Calculated properties

W2Mo2SSe7 in Pm, +3% biaxial strain in the (001) plane; r2SCAN+D3(BJ); volume 21 A^3/atom
O3 Sn1 Sr1 in R-3, #148, under uniaxial strain of -2% in the [0001] direction; rigid-ion Morse (force field); volume 15 A^3/atom [experiment: unstrained O3 Sn1 Sr1 (Pnma): volume 13.13 Å³/atom (diffraction)]
Ag1 In6 Ni3 in P3m1, #156; PBEsol; volume 18 A^3/atom
Al1 La1 O4 Sr1 in I4mm, #107; r2SCAN; volume 13 A^3/atom